DFT results

As2O5 (diarsenic pentoxide) (space group C2/c, No. 15); r2SCAN+rVV10; atomic volume: 10.8 Å3/atom; vs observed: As2O5 (P212121): volume 12.07 Å³/atom (diffraction)